{"formula": "wurtzite zinc monoxide", "xc": "GW (G0W0 from PBE)", "calculated minimum direct band gap [eV]": 1.735, "lab value": "band gap 3.4 eV (0 K)"}
{"formula": "chalcostibite-type copper antimony diselenide", "case": "biaxial ε∥ = -3%, (010) plane", "xc": "PW91", "calculated minimum direct band gap [eV]": 0.416}
{"formula": "Na3Li3CdBr8", "sg": "C2/m, #12", "case": "biaxial ε∥ = -1.5%, (100) plane", "xc": "PBEsol", "calculated minimum direct band gap [eV]": 3.272}
{"formula": "Ga2B3P5", "sg": "Imm2, #44", "case": "+2.4% uniaxial strain parallel to [001]", "xc": "HSE06@PBE", "calculated minimum direct band gap [eV]": 1.566}
{"formula": "Si4C", "sg": "Cm", "case": "+1% biaxial strain in the (0001) plane, other dimensions held", "xc": "GFN1-xTB (tight binding)", "remark": "doubtful: the gap is so narrow that the bands may be crossed or inverted", "calculated minimum direct band gap [eV]": 0.067}
{"formula": "beta-disodium disulfide", "xc": "HSE06@PBE", "calculated minimum direct band gap [eV]": 2.304}
{"formula": "germanium(II) fluoride (GeF2)", "sg": "P212121, #19", "case": "+1% biaxial strain in (100), no Poisson relaxation", "xc": "HSE06@PBE", "calculated minimum direct band gap [eV]": 5.581}
{"formula": "tetragonal BiOCl", "sg": "P4/nmm", "case": "at 2 GPa", "xc": "GW (G0W0 from PBE)", "calculated minimum direct band gap [eV]": 3.716, "lab value": "BiOCl (P4/nmm) at ambient pressure: smallest direct gap 3.5 eV (298 K, optical absorption)"}
{"formula": "AlBiO4", "sg": "I-4", "xc": "GW (G0W0 from PBE)", "calculated minimum direct band gap [eV]": 3.890}
{"formula": "Ge2SiN4", "sg": "I-42d, #122", "case": "-2.25% biaxial strain in (100), no Poisson relaxation", "xc": "LAK", "calculated minimum direct band gap [eV]": 4.168}
{"formula": "wolframite-type ScTaO4", "sg": "P2/c", "xc": "r²SCAN", "calculated minimum direct band gap [eV]": 4.672}
{"formula": "monoclinic caesium hydrogen sulphate", "case": "under uniaxial strain of -2.4% in the [100] direction, other dimensions fixed", "xc": "HSE06@PBE", "calculated minimum direct band gap [eV]": 7.646}
{"formula": "cubic barium metastannate", "xc": "PBE0@PBE", "calculated minimum direct band gap [eV]": 3.152, "lab value": "smallest direct gap 3.5 eV (cubic perovskite, approximate)"}
{"formula": "Mo2S3Se", "case": "2D sheet", "xc": "PBE", "calculated minimum direct band gap [eV]": 1.597}
{"formula": "CSiO4", "sg": "Cmmm, #65", "xc": "PBE", "remark": "doubtful: it relaxed to a cell whose proportions differ from the given one's by over 8%", "calculated minimum direct band gap [eV]": 1.631}
{"formula": "GaB3N3As", "sg": "Cm, #8", "case": "P = 2 GPa", "xc": "rev-vdW-DF2", "calculated minimum direct band gap [eV]": 0.375}
{"formula": "Al3GaO6", "sg": "R3, #146", "case": "biaxial ε∥ = +2%, (0001) plane", "xc": "HSE06@PBE", "calculated minimum direct band gap [eV]": 6.124, "lab value": "Al3GaO6 (alloy, R-3c): band gap 7.88 eV (film, XPS energy-loss onset)"}
{"formula": "ScAlN2", "sg": "P4/mmm", "case": "-1.5% biaxial strain in the (100) plane", "xc": "HSE06", "calculated minimum direct band gap [eV]": 1.731}
{"formula": "W3MoTe8", "sg": "P-6m2", "case": "-1.2% uniaxial strain along [11-20]", "xc": "HSE06@PBE", "calculated minimum direct band gap [eV]": 1.483}
{"formula": "Sn2GeSiO8", "sg": "P2/m, #10", "case": "biaxial ε∥ = +3%, (001) plane", "xc": "PBEsol", "calculated minimum direct band gap [eV]": 1.134}
{"formula": "GeBi2Sb2Te7", "sg": "P3m1, #156", "case": "biaxial ε∥ = +0.5%, (0001) plane", "xc": "LDA", "calculated minimum direct band gap [eV]": 0.206}
{"formula": "Sr2IrVO6", "sg": "I4/m", "case": "+3% biaxial strain in the (110) plane", "xc": "RPBE", "calculated minimum direct band gap [eV]": 0.269}
{"formula": "wurtzite aluminium nitride", "case": "+2% uniaxial strain parallel to [11-20]", "xc": "PBEsol", "calculated minimum direct band gap [eV]": 3.966, "lab value": "unstrained AlN (adamantine, P63mc): band gap 6.2 eV (300 K)"}
{"formula": "CsKI2", "sg": "P-3m1, #164", "xc": "GW (G0W0 from PBE)", "calculated minimum direct band gap [eV]": 5.754}